We ran PBE on orthorhombic ZnSnPSb (Pmm2, no. 25) and found that its density of states within about 0.2 eV of the Fermi energy is 0.085 states/eV per atom. We ran PBEsol on cubic CoSe (Fm-3m, no. 225) (P = 3 GPa) and found that its mean atomic volume is 13.9 Å3/atom. As measured, CoSe (P63/mmc) at ambient pressure has a volume of 15.12 Å³/atom (diffraction). We ran r2SCAN on rhombohedral AgCrS$_2$ (R3m, no. 160) and found that its frequency of the lowest Γ-point optical mode (negative values denote imaginary frequencies) is 31.00 cm-1. We ran PET-OMAD-S+D3(BJ) (machine-learned potential) on rutile TiO$_2$ (strained +5.4% in shear between [110] and [001]) and found that its strain energy is 10.92 meV/atom and its shear stress is 6.382 GPa. We ran GFN1-xTB (tight binding) on monoclinic ordered Si$_{2.5}$Ge$_{0.5}$N$_4$ (Pm, no. 6) (uniaxial strain ∥ [100]: +1.5%) and found that its hole eff. mass (directional harmonic avg.) is 1.689 m₀. When tetragonal SnSi$_2$ (I4/mmm, no. 139) is calculated with PBE, the density of states within about 0.2 eV of the Fermi energy is 0.456 states/eV per atom. When hexagonal La$_8$Se (P-62m, no. 189) is calculated with PET-OMAD-S (machine-learned potential) (remark: without LO-TO splitting), the highest phonon wavenumber at q = 0 (without LO–TO splitting) is 148 cm-1. We ran LDA on orthorhombic RuCuAl$_2$ (Cmmm, no. 65) and found that its frequency of the lowest Γ-point optical mode (negative values denote imaginary frequencies) is 63.34 cm-1. We ran PBEsol on rhombohedral ordered Zr$_{0.4}$Ti$_{0.6}$N (R-3m, no. 166) ((0001) in-plane biaxial strain of -1.5%) and found that its density of states within about 0.2 eV of the Fermi energy is 0.384 states/eV per atom, its strain energy is 7.116 meV/atom and its ⟨σ$_∥$⟩ (tension positive) is -7.311 GPa. We ran PBEsol+U on tetragonal Sr$_2$AlNbO$_6$ (P4/mmm, no. 123) and found that its m$_e$* is 0.83 m₀. When GaSb-I ((001) in-plane biaxial strain of +4.5%) is calculated with MACE-MPA-0 (machine-learned potential), the mean atomic volume is 30.8 Å3/atom. When monoclinic Ti$_4$Ta$_3$VC$_8$ (C2/m, no. 12) (uniaxial strain ∥ [001]: +2.4%) is calculated with PET-OMAD-S (machine-learned potential), the mean atomic volume is 10.3 Å3/atom. We ran LDA on tetragonal GeBiSbSe$_4$ (I-4m2, no. 119) (P = 4.5 GPa) and found that its mean atomic volume is 24.2 Å3/atom. When WSSe (R3m) is calculated with GFN1-xTB (tight binding) (remark: without LO-TO splitting), the highest phonon wavenumber at q = 0 (without LO–TO splitting) is 418 cm-1. Experimentally, WSSe (Janus 2H-type monolayer, P3m1) has a highest zone-centre phonon of 423 cm⁻¹ (monolayer, 10 K, Raman). We ran rev-vdW-DF2 on rhombohedral ordered Na$_{0.5}$Li$_{0.5}$NbO$_3$ (R3, no. 146) ((0001) in-plane biaxial strain of +3.6%) (remark: doubtful) and found that its hole eff. mass (directional harmonic avg.) is 2.977 m₀. When TaN (P63/mmc) is calculated with PBE, the frequency of the lowest Γ-point optical mode (negative values denote imaginary frequencies) is 112.5 cm-1. When hexagonal KSr$_2$AsF$_2$ (P-6m2, no. 187) (P = 2 GPa) is calculated with r2SCAN, the calculated band-gap energy is 0.00 eV. We ran PBE on tetragonal Y$_3$MnCo$_2$ (I4$_1$/amd, no. 141) and found that its a is 8.742 Å and its lattice parameter c is 12.32 Å. When cubic MoCo$_2$ (Fd-3m, no. 227) (fixed TaCo$_2$ cell) is calculated with PBE, the avg. NN distance r$_{NN}$ is 2.512 Å and the mean bond length between the Mo site and its 16 nearest neighbours is 2.817 Å. When orthorhombic ordered In$_{0.5}$Ga$_{0.5}$S$_{0.5}$Te$_{0.5}$ (Pmn2$_1$, no. 31) is calculated with PBEsol, the a is 4.076 Å, the unit-cell edge length b is 10.64 Å, the lattice parameter c is 4.619 Å, the crystallographic density D$_x$ is 5.703 g/cm³, the avg. NN distance r$_{NN}$ is 2.590 Å and the d$_{min}$(Te–first shell) is 2.666 Å. We ran PBEsol on tetragonal RuCoPtNi (P4mm, no. 99) and found that its density of states within about 0.2 eV of the Fermi energy is 1.242 states/eV per atom, its Fermi-surface average of v$_F$ is 2.880 10⁵ m/s, its spin polarisation near the Fermi level is -26.33 % and its largest local spin magnetic moment μ$_{spin}$ is 1.062 μ_B. When orthorhombic ordered W$_{0.5}$Mo$_{0.5}$N (Pmma, no. 51) is calculated with PBEsol (remark: doubtful: the cells may differ in a second way, such as a distortion that only some of them made, so their differences needn't come from the stated change), the crystallographic density D$_x$ is 12.96 g/cm³ and the avg. NN distance r$_{NN}$ is 2.158 Å. We ran PBEsol on tetragonal TiNbN$_2$ (I4$_1$/amd, no. 141) and found that its a is 4.300 Å, its lattice parameter c is 8.594 Å, its crystallographic density D$_x$ is 7.056 g/cm³ and its avg. NN distance r$_{NN}$ is 2.117 Å. When In5AlSb4As2 (Cm) is calculated with PBEsol, the frequency of the lowest Γ-point optical mode (negative values denote imaginary frequencies) is 35.13 cm-1. We ran PBE+D3(BJ) on tetragonal ordered AlP$_{0.5}$Sb$_{0.5}$ (P-4m2, no. 115) (strained +3.6% in shear between [110] and [001]) and found that its calculated band-gap energy is 0.55 eV. When a two-dimensional structure of CrTaSe$_4$ is calculated with RPBE, the net spin moment is 0.45 μ_B/atom. We ran LDA on a two-dimensional structure of Sc$_2$SeTe$_2$ (remark: doubtful) and found that its electron affinity χ is 4.92 eV. We ran r2SCAN on Mn2Fe3Co3 (Pmm2) (remark: doubtful: it includes the strain energy of another functional's geometry) and found that its enthalpy of formation is 0.43 eV/atom. We ran PBEsol on orthorhombic ordered GaP$_{0.75}$As$_{0.25}$ (Amm2, no. 38) and found that its m$_e$* is 0.08 m₀. When tetragonal CdPbS$_2$ (P4/mmm, no. 123) is calculated with PET-OMat-S (machine-learned potential), the enthalpy of formation is -0.46 eV/atom. We ran LAK on LiMg2Zn (Fm-3m) and found that its density of states within about 0.2 eV of the Fermi energy is 0.242 states/eV per atom and its Fermi-surface average of v$_F$ is 11.59 10⁵ m/s. We ran rSCAN on rock salt LaAs (uniaxial strain ∥ [111]: -0.5%) and found that its mean atomic volume is 29.7 Å3/atom. In experiments on unstrained LaAs (Fm-3m), the volume is 29.09 Å³/atom (diffraction).